(CH9N6)(C2H3O2N6) (P-1): calculated and measured properties

Volume
- lab: 9.03 Å³/atom (173 K, diffraction)
- lab: 9.06 Å³/atom (200 K, diffraction)
- calculated, HSE06+D3: 8.94 Å³/atom
- calculated, r2SCAN+rVV10: 8.58 Å³/atom